## long-period superstructure ε-Cu₃Sn
r²SCAN+D4 results
formation energy from the elements: 0.0 eV atom⁻¹
measured: Cu3Sn (orthorhombic Cu3Ti type, Pmmn): formation enthalpy = -32.8 kJ/mol, or -0.085 eV/atom

## orthorhombic SnSe [Pnma, orthorhombic]
r²SCAN+D4 results
formation energy from the elements: -0.5 eV atom⁻¹
measured: formation enthalpy = -86.4 kJ/mol

## hexagonal MnPtGa
B3LYP results
formation energy from the elements: -0.7 eV atom⁻¹

## Bi₂I₄O₁₃ [P2₁2₁2₁, orthorhombic]
LAK results
formation energy from the elements: -0.7 eV atom⁻¹

## SrC₂-I
revTPSS results
formation energy from the elements: -0.1 eV atom⁻¹
measured: formation enthalpy = -75 kJ/mol, or -0.259 eV/atom (298 K)

## CaI₂ [P3̄m1, trigonal]
r²SCAN+rVV10 results
formation energy from the elements: -1.8 eV atom⁻¹
measured: formation enthalpy = -127.8 kcal/mol (CdI2 type, 298 K)

## marcasite-type RuP2 [Pnnm]
r2SCAN results
formation energy from the elements: -0.7 eV atom⁻¹

## Cs₃As [P6₃cm, hexagonal]
MS2 results
formation energy from the elements: -0.3 eV atom⁻¹

## K2NiF4-type Sr₂RuO₄
LDA results
formation energy from the elements: -2.5 eV atom⁻¹

## tenorite (CuO)
rev-vdW-DF2 results
formation energy from the elements: -0.7 eV atom⁻¹
measured: formation enthalpy = -37.1 kcal/mol (298 K)

## B20 FeGe [P213]
vdW-DF2 results
formation energy from the elements: 0.2 eV atom⁻¹

## CdMoTeO6 [P-421m]
BLYP results
formation energy from the elements: -1.6 eV atom⁻¹

## rock salt YSb
LAK results
formation energy from the elements: -1.2 eV atom⁻¹
measured: formation enthalpy = -50 kcal/mol, or -1.08 eV/atom (NaCl type)

## U₃Si [I4/mcm, tetragonal]
vdW-DF3-opt2 results
formation energy from the elements: -0.2 eV atom⁻¹
measured: formation enthalpy = -22 kcal/mol, or -0.239 eV/atom (298 K)

## wurtzite BeO
r²SCAN+D4 results
formation energy from the elements: -3.0 eV atom⁻¹
measured: formation enthalpy = -610.9 kJ/mol, or -3.166 eV/atom (hexagonal, 293 K)

## RbH₂PO₄ [I4̄2d, tetragonal]
r²SCAN+D3 results
formation energy from the elements: -2.0 eV atom⁻¹
measured: formation enthalpy = -1569.7 kJ/mol (298 K)

## tetragonal SnO
SCAN results
formation energy from the elements: -1.3 eV atom⁻¹
measured: formation enthalpy = -68.4 kcal/mol, or -1.48 eV/atom (single crystal, 298 K)

## C40 NbSi₂ [P6₂22, hexagonal], single point on the r2SCAN geometry
RPA results
formation energy from the elements: -0.5 eV atom⁻¹
measured: formation enthalpy = -161 kJ/mol (give or take 0.017, at 298 K)

## In(OH)₃ [R3̄, rhombohedral]
r²SCAN+D3 results
formation energy from the elements: -1.4 eV atom⁻¹
measured: In(OH)3 (Im-3): formation enthalpy = -895 kJ/mol (298 K)

## D03 Fe₃Ga
r2SCAN results
formation energy from the elements: -0.1 eV atom⁻¹

## Mg₇Si₄O₁₄(OH)₂ [C2, monoclinic]
LAK results
formation energy from the elements: -2.8 eV atom⁻¹

## cubic Laves phase YAl₂
r²SCANh results
formation energy from the elements: -0.6 eV atom⁻¹
measured: formation enthalpy = -160.4 kJ/mol (Calvet calorimetry)

## MnP-type NiSi [Pnma, orthorhombic]
BEEF-vdW, with its ensemble's spread results
formation energy from the elements: -0.4 eV atom⁻¹
measured: formation enthalpy = -20.5 kcal/mol (298 K, listed as formation energy)

## AgIO₃ [Pca2₁, orthorhombic]
r2SCAN results
formation energy from the elements: -0.3 eV atom⁻¹
measured: formation enthalpy = -0.3644 eV/atom (298 K)